Simulation summary

r²SCAN run on tetragonal V₂MnSi₂ in P4/mbm, No. 127 finished: formation energy per atom = -0.5 eV per atom
r²SCAN run on hexagonal MgPtSi in P6̄2m, No. 189 finished: formation energy per atom = -0.7 eV per atom
r2SCAN+U+rVV10 run on tetragonal NiInCl₃ in P4/mbm, No. 127 finished: formation energy per atom = -0.9 eV per atom
r²SCAN run on zinc-blende ScP finished: formation energy per atom = -1.2 eV per atom; vs experiment: ScP (Fm-3m): formation enthalpy = -343 kJ/mol, or -1.78 eV/atom (298 K, Knudsen effusion at 1767-2209 K)
r2SCAN+U run on ZnMnO2 in P-4m2 finished: formation energy per atom = -1.8 eV per atom
r²SCAN run on monoclinic Ti₂TaC₂ in Cm, No. 8 finished: formation energy per atom = -0.9 eV per atom
r²SCAN run on tetragonal Sr₂LuSbO₆ in I4/m, No. 87 finished: formation energy per atom = -2.9 eV per atom
r2SCAN+U run on tetragonal V₃NF₃ in P4̄m2, No. 115 finished: formation energy per atom = -1.9 eV per atom